PBE run on Sr2CP2Cl2 [No. 12] finished: bulk modulus B0 = 31 GPa
PBE run on SrPbTi2O6 [P4/mmm], -1% uniaxial strain along [001] finished: energy relative to the unstrained structure = 0.984 meV per atom, σ (uniaxial, tension positive) = -2.491 GPa
PBEsol run on PbFCl-type PbFI finished: calculated band gap = 1.87 eV
PBE run on Zn5S4Se [R3m] (remark: doubtful: it includes the strain energy of another functional's geometry) finished: formation enthalpy = -0.80 eV atom⁻¹
MACE-MPA-0 (machine-learned potential) run on ScAlO3 [No. 167] (remark: without LO-TO splitting) finished: highest optical phonon frequency at Γ = 732 cm⁻¹
PBEsol run on Mg3ZnO4 [Cmmm], -3% biaxial strain in the (001) plane, other dimensions held finished: wavenumber of the lowest-lying optical phonon at the Brillouin zone centre (negative if imaginary) = 175.0 cm⁻¹
LDA run on RbVCrO6 [Imma], at 6 GPa finished: electron effective mass m* = 0.48 m_e
PBE0@PBE run on hexagonal CdS finished: calculated Eg^dir = 2.825 eV; vs measured: band gap = 2.4 eV (295 K)
r2SCAN run on simple cubic Sb, at 8 GPa finished: atomic volume = 26.5 Å3/atom; vs measured: Sb (Pm-3m) at ambient pressure: volume = 31.55 Å³/atom (diffraction)
r2SCANh run on MnNBr [P-6m2], at 2 GPa (remark: not the ground state) finished: total magnetic moment per atom = 1.33 Bohr magnetons per atom
PBE+U run on NaTlCrO3 [Pna21] finished: total magnetic moment per atom = 0.33 Bohr magnetons per atom
PBEsol run on GeSi9 [No. 119] finished: lattice parameter along the a axis = 3.862 Å, c-axis length = 27.22 Å, ρ = 2.662 g/cc, average nearest-neighbor distance = 2.359 Å, minimum first-shell distance around Ge = 2.386 Å, distance from Ge to its farthest first-shell neighbor = 2.386 Å
PET-OMat-S (machine-learned potential) run on MgZn3Se2Te2 [P3m1], +2.4% biaxial strain in the (0001) plane finished: atomic volume = 28.5 Å3/atom
rev-vdW-DF2 run on HfReS2Se2 [No. 156], +3% biaxial strain in the (0001) plane, other dimensions held finished: calculated band gap = 0.00 eV
r2SCAN run on ZnSnO3 [No. 62] finished: ΔE (vs. P2/c phase) = -117.7 meV per atom
PBEsol run on Co5Ni3SiGe3 [P3m1], at 4 GPa finished: ΔV/V0 = -1.767 %
PBE+D3(BJ) run on Li5Cl4Br [No. 139], at 16 GPa finished: atomic volume = 13.0 Å3/atom
PET-OMat-S (machine-learned potential) run on PtTi [No. 221], on the lattice of CoTi finished: elastic stiffness constant C11 = 329.7 GPa, elastic stiffness constant C12 = 421.5 GPa, elastic stiffness constant C44 = 113.1 GPa
SevenNet-0 (machine-learned potential) run on PbTiO2S [No. 25] (remark: doubtful: it relaxed to a cell whose proportions differ from the given one's by over 8%) finished: formation enthalpy = -1.84 eV atom⁻¹
PBE run on B2 RhAl [Pm-3m] finished: atomic volume = 13.5 Å3/atom
WC run on InAgO [No. 123], on the lattice of InNaO finished: density of states N(E) averaged over approximately EF ± 0.2 eV = 0.256 states/eV per atom, average band velocity magnitude at EF = 5.262 10⁵ m/s
PBE run on SiGe [No. 187], -1.5% biaxial strain in the (10-10) plane, other dimensions held finished: wavenumber of the lowest-lying optical phonon at the Brillouin zone centre (negative if imaginary) = 63.96 cm⁻¹
r2SCAN+rVV10 run on In2SbCl [R-3m], at 2 GPa finished: density of states N(E) averaged over approximately EF ± 0.2 eV = 0.478 states/eV per atom
HSE06@PBE run on Al5Ga3Te4Se4, 2D form, +1.6% biaxial strain in its plane finished: calculated Eg^dir = 2.064 eV
SevenNet-0+D3(BJ) (machine-learned potential) run on BaSrZr2O6 [No. 65] finished: ΔE (vs. Fm-3m phase) = -11.35 meV per atom
PBEsol run on Cd3ZnS3Se [No. 6], +2.25% uniaxial strain along [010] finished: reciprocal of the direction-averaged inverse hole effective mass = 0.318 m_e, energy relative to the unstrained structure = 1.867 meV per atom, σ (uniaxial, tension positive) = 1.185 GPa
PBE+D3(BJ) run on WMo3S8 [No. 44], -2% biaxial strain in the (010) plane finished: distance from S to its farthest first-shell neighbor = 2.393 Å, strain along the (010) plane normal = 0.683 %
LAK run on HfTi3S8 [P-4m2] finished: electron effective mass m* = 0.21 m_e
PBEsol run on MnSeTe [No. 14] finished: lattice parameter along the a axis = 6.112 Å, b-axis lattice constant = 6.163 Å, c-axis length = 6.236 Å, ρ = 7.415 g/cc, average nearest-neighbor distance = 2.469 Å, angle β between the conventional lattice vectors a and c = 94.25 °
PBE run on Ca2Hg3Ge [R-3m] finished: density of states N(E) averaged over approximately EF ± 0.2 eV = 0.470 states/eV per atom
PBEsol run on CsGeClI2 [Pmm2] finished: electron effective mass m* = 0.11 m_e
PBEsol run on SnSi5C2Ge4 [No. 8], +2.4% uniaxial strain along [100] finished: density of states N(E) averaged over approximately EF ± 0.4 eV = 0.079 states/eV per atom